trigonal Fe6BSi2 in P31m, neutral Fe vacancy (14-fold site), 27-atom supercell
functional: HSE06
mean density of states in a window of roughly ±0.4 eV centred on E_F: 0.251 states/eV per atom
near-E_F spin polarization: -40.67 %
net spin magnetisation per cell: 40.88 Bohr magnetons
maximum spin magnetic moment on a single atom: 2.727 Bohr magnetons

hexagonal Ga2S3 in P61
functional: HSE06
formation enthalpy: -0.79 eV/atom
expt.: Ga2S3 (Cc): formation enthalpy = -516 kJ/mol, or -1.07 eV/atom (298 K, thermochemical tables)

(110)-oriented tetragonal MgZnS2 surface in I-42d, t_film = 7.8 Å
functional: r2SCAN+D4
theoretical E_g: 3.52 eV

tetragonal Fe3Ni4Al in I4/mmm
functional: PBEsol
volume: 11.0 Å3/atom